Computed values

When tetragonal PbTiO3 (P4mm) is calculated with HSEsol, the theoretical widest gap near the Fermi level is 3.158 eV and the theoretical gap between filled and empty levels is 3.158 eV.
We ran HSE06@PBE on neutral interstitial Cd (Cd_{i}) in orthorhombic Cd3MgS2Se2 (Cmm2, no. 35) (calculated in a cell of 32 atoms) and found that its theoretical widest gap near the Fermi level is 1.323 eV and its theoretical gap between filled and empty levels is 1.144 eV.
When hexagonal Ba3BAsO3 (P6_3/mmc, no. 194) is calculated with PBE0, the theoretical widest gap near the Fermi level is 3.002 eV and the theoretical gap between filled and empty levels is 3.002 eV.
When monoclinic Mo4SSe7 (Cm, no. 8) is calculated with HSE03, the theoretical widest gap near the Fermi level is 1.058 eV and the theoretical gap between filled and empty levels is 1.058 eV.
When a La dopant on an Y site (La_{Y}) (10-fold site) in hexagonal Y4As2S3 (P-6m2, no. 187) (1 in every 12 substituted) is calculated with HSE03 (remark: doubtful: the k-points may have missed a band edge, or a crossing of bands), the theoretical widest gap near the Fermi level is 0.537 eV and the theoretical gap between filled and empty levels is 0.537 eV.
When a B dopant on a Si site (B_{Si}) (site 4 of 5) in trigonal Ge7Si5 (P3m1, no. 156) (1 in every 15 substituted) is calculated with r2SCAN meta-GGA, the theoretical widest gap near the Fermi level is 0.387 eV and the theoretical gap between filled and empty levels is 0.000 eV.
We ran HSE06 hybrid DFT on trigonal Cd2Zn2S3Se (P3m1, no. 156) and found that its theoretical widest gap near the Fermi level is 1.893 eV and its theoretical gap between filled and empty levels is 1.893 eV.
We ran HSE06@PBE on trigonal Cd3ZnSe4 (P3m1, no. 156) and found that its theoretical widest gap near the Fermi level is 1.354 eV and its theoretical gap between filled and empty levels is 1.354 eV.
When tetragonal MgZn4O5 (I-4, no. 82) is calculated with HSE06@PBE, the theoretical widest gap near the Fermi level is 2.969 eV and the theoretical gap between filled and empty levels is 2.969 eV. Experimentally, Mg0.2Zn0.8O (wurtzite, P63mc) has a band gap of 3.58 eV (film, 300 K, UV-Vis transmittance and reflectance).
We ran DFT (PBEsol) on a neutral vacancy on the Ga sublattice (V_{Ga}) (site 1 of 2) in defect chalcopyrite CdGa2Se4 (I-4, no. 82) (calculated in a cell of 35 atoms) and found that its theoretical widest gap near the Fermi level is 0.243 eV and its theoretical gap between filled and empty levels is 0.243 eV. Measurements on undoped CdGa2Se4 (I-4) find a band gap of 2.43 eV (single crystal, photoelectric measurements).
When θ-Al2O3 (C2/m) is calculated with HSE06 hybrid DFT, the theoretical widest gap near the Fermi level is 6.482 eV and the theoretical gap between filled and empty levels is 6.482 eV. Experiment gives it a band gap of 7.4 eV (θ).
We ran HSE06 hybrid DFT on a neutral vacancy on the N sublattice (V_{N}) (site 4 of 4) in trigonal Sn3N4 (P31c, no. 159) (calculated in a cell of 28 atoms) and found that its theoretical widest gap near the Fermi level is 1.599 eV and its theoretical gap between filled and empty levels is 0.000 eV. Experiment gives undoped Sn3N4 (γ, spinel, Fd-3m) a band gap of 1.55 eV.
We ran HSE06@PBE on a P dopant on an O site (P_{O}) in rutile SnO2 (+2% (001) epitaxial strain, dopant fraction 1/16) and found that its theoretical widest gap near the Fermi level is 0.952 eV, its theoretical gap between filled and empty levels is 0.952 eV, its net spin moment of the cell is 0.995 μB and its largest spin moment on one atom is 0.283 μB. As measured, SnO2 (P42/mnm) has a band gap of 3.7 eV (n-type).
We ran PBE+D3 on sinoite (Si2N2O) and found that its theoretical widest gap near the Fermi level is 5.061 eV and its theoretical gap between filled and empty levels is 5.061 eV.
When a Sn dopant on a Sb site (Sn_{Sb}) in schafarzikite-type ZnSb2O4 (1 in every 8 substituted) is calculated with PBE0@PBE (remark: doubtful), the theoretical widest gap near the Fermi level is 1.645 eV and the net spin moment of the cell is 1 μB.
We ran HSE06 hybrid DFT on a neutral Fe vacancy in rhombohedral BiFeO3 (R3c) (40-atom cell) and found that its theoretical widest gap near the Fermi level is 1.248 eV, its theoretical gap between filled and empty levels is 1.248 eV, its net spin moment of the cell is 2 μB and its largest spin moment on one atom is 3.947 μB.
When neutral As on the In site (As_{In}) (next to 1 As and 5 Br) in a sheet of Bi2In2As3Br3 (calculated in a cell of 20 atoms) is calculated with HSE06@PBE, the theoretical widest gap near the Fermi level is 1.026 eV and the theoretical gap between filled and empty levels is 1.026 eV.
When a neutral vacancy on the O sublattice (v_{O}) (site 6 of 8) in monoclinic NaV3O8 (P2_1/m, no. 11) (calculated in a cell of 48 atoms) is calculated with RPBE, the theoretical widest gap near the Fermi level is 1.597 eV and the theoretical gap between filled and empty levels is 0.000 eV.
When a neutral S vacancy (next to 4 Al) in AgAl5S8 (F-43m) (28-atom cell) is calculated with vdW-DF-cx, the theoretical widest gap near the Fermi level is 1.182 eV and the theoretical gap between filled and empty levels is 1.182 eV.
We ran DFT (PBE) on neutral As on the Al site (As_{Al}) (site 1 of 4) in monoclinic Al4P3As (Cm, no. 8) (calculated in a cell of 48 atoms) and found that its theoretical widest gap near the Fermi level is 0.648 eV and its theoretical gap between filled and empty levels is 0.497 eV.
When BaCd2P2 (P-3m1) is calculated with mBJ, the theoretical widest gap near the Fermi level is 1.529 eV and the theoretical gap between filled and empty levels is 1.529 eV. As measured, it has a band gap of 1.46 eV (powder, photoluminescence).
When orthorhombic Mg2ZnO3 (Immm, no. 71) is calculated with DFT (PBE), the theoretical widest gap near the Fermi level is 2.679 eV and the theoretical gap between filled and empty levels is 2.679 eV.
We ran LAK on a Cl dopant on a S site (Cl_{S}) in trigonal ZrSnSSe3 (P3m1, no. 156) (1 in every 4 substituted) and found that its theoretical widest gap near the Fermi level is 0.750 eV and its theoretical gap between filled and empty levels is 0.000 eV.
We ran DFT (PBEsol) on a Cu dopant on a Zn site (Cu_{Zn}) in tetragonal NaZnAs (P4/nmm, no. 129) (1 in every 8 substituted) and found that its theoretical widest gap near the Fermi level is 0.310 eV and its theoretical gap between filled and empty levels is 0.000 eV.